First-principles data

At the PBE level, CuCaAlAs$_2$ (copper calcium aluminum arsenide) in Pmmm shows a density of states within about 0.2 eV of the Fermi level of 0.356 states/eV per atom.
At the r2SCAN level, a 2D sheet of vanadium disulfide (VS$_2$) shows a net magnetic moment of 0.33 μB/atom.
At the PBEsol level, a 2D sheet of tungsten diselenide (WSe$_2$) shows a mean distance to the nearest neighbour of 2.535 Å, a height between the outermost atoms of 3.763 Å, a lattice constant a of 3.252 Å, a lattice constant b of 5.883 Å and a mean distance from the Se site to its 3 nearest neighbours of 2.560 Å.
According to PBEsol, Sn$_2$GeSi in P$\bar{4}$m2 (at a pressure of 1.5 GPa) (remark: without LO-TO splitting) has a highest zone-center phonon frequency of 345 cm-1.
At the PBE level, Ca$_3$AsSb in Pmm2 (ε$_{biax}$ = +2% in the (001) plane, all other strains zero) (remark: doubtful) shows a mean electronic relative permittivity of 6.670 and a long-wavelength refractive index (mean over directions) of 2.583.
At the PBEsol level, Ga$_3$AsSb$_2$ in Cc (chemically ordered, P1) shows a volume of 26.6 Å³/atom.
At the r2SCAN level, TaTiC$_2$ (tantalum titanium carbide) in P4/mmm shows a density of states within about 0.2 eV of the Fermi level of 0.277 states/eV per atom and a mean Fermi velocity of 7.450 10⁵ m/s.
According to r2SCAN, TaSi$_3$C$_4$ in P3m1 has a density of states within about 0.4 eV of the Fermi level of 0.132 states/eV per atom.
According to Stillinger-Weber (force field), Zn$_2$SeTe in P3m1 ([1$\bar{1}$00]–[0001] shear strain: +4.5%) (remark: without LO-TO splitting) has a highest zone-center phonon frequency of 315 cm-1.
When TaO2 (tetragonal, P42/mnm) is measured, the density is 10 g/cm³ (298 K). At the PBE+D3(BJ) level, tantalum dioxide (TaO$_2$) in P6$_3$/mmc shows a density of 9.452 g/cm³, a mean distance to the nearest neighbour of 2.079 Å, a lattice constant a of 2.964 Å, a lattice constant c of 9.835 Å and a mean distance from the O site to its 3 nearest neighbours of 2.079 Å.
According to GLLB-SC, InAlO$_3$ (indium aluminum oxide) in R3 has a mean electron effective mass of 0.35 m_e.
At the PBEsol level, face-centered cubic niobium metal (remark: doubtful: the cell is unstable against strain in DFT) shows an elastic constant C11 of -26.24 GPa, an elastic constant C12 of 277.4 GPa and an elastic constant C44 of -67.31 GPa.
According to PBEsol, GeSiN$_2$O in Cm ((001) biaxial strain, ε = -1.5%) has an energy relative to the unstrained cell of 4.682 meV/atom and a mean in-plane stress, positive in tension of -4.036 GPa.
When NaCuO (I4/mmm) is measured, the volume is 15.27 Å³/atom (diffraction). At the PBEsol level, NaCuO (sodium copper oxide) in I4/mmm shows a volume of 15.0 Å³/atom.
In experiments on unstrained ZrSe2 (CdI2 type, P-3m1), a = 3.79, c = 6.18 Å. In experiments on unstrained ZrSe2 (hexagonal, P-3m1), the density is 5.48 g/cm³. According to PBE+D3(BJ), zirconium diselenide (ZrSe$_2$) in P$\bar{3}$m1 (+1% axial strain in the [1$\bar{1}$00] direction) has a lattice constant a of 3.760 Å, a lattice constant c of 6.008 Å, a density of 5.660 g/cm³, a mean distance to the nearest neighbour of 2.682 Å, a shortest distance from Se to its first shell of neighbours of 2.682 Å and a longest distance from Se to its first shell of neighbours of 2.690 Å.
According to LDA, Pb2HfSnO6 in P4/mmm has a computed band gap of 2.41 eV.
At the PW91 level, Sr2BiTaO6 in I4/m (remark: doubtful: it includes the strain energy of another functional's geometry) shows a formation energy of -2.55 eV/atom.
At the PBE level, Ga$_6$P$_4$AsSb in Cm (in the unit cell of In$_6$P$_4$AsSb) shows a computed band gap of 0.00 eV.
At the PBE level, Sn$_3$GeSi$_2$N$_8$ in C2 (-0.8% axial strain in the [010] direction) shows a lattice constant a of 9.896 Å, a lattice constant b of 7.141 Å, a lattice constant c of 6.863 Å, a density of 5.591 g/cm³, a mean distance to the nearest neighbour of 1.822 Å and a shortest distance from Ge to its first shell of neighbours of 1.905 Å.
According to HSE06@PBE, BaAl$_2$SnO$_6$ (barium aluminum tin oxide) in R32 (at a pressure of 2.5 GPa) has a computed band gap of 1.71 eV.
According to vdW-DF-C09, the Pt-Ni-Sn compound Pt$_3$Ni$_3$Sn$_2$ in P$\bar{4}$m2 (in the unit cell of Pt$_3$Ni$_3$Pb$_2$) (remark: doubtful) has a density of states within about 0.2 eV of the Fermi level of 0.423 states/eV per atom.
According to PBE+D3(BJ), W2MoReS8 in P3m1 (-2.4% uniaxial strain along [11-20]) has a lattice constant a of 3.135 Å, a lattice constant c of 24.20 Å, a density of 7.408 g/cm³, a mean distance to the nearest neighbour of 2.393 Å, a shortest distance from W to its first shell of neighbours of 2.395 Å and a longest distance from W to its first shell of neighbours of 2.412 Å.
When MgSiO3 (R-3) is measured, the volume is 8.75 Å³/atom (diffraction). According to MACE-MPA-0+D3(BJ) (machine-learned potential), ilmenite-type magnesium metasilicate has a volume of 8.8 Å³/atom.
According to PBEsol, Y2AlP3 in P-6m2 has a volume of 20.4 Å³/atom.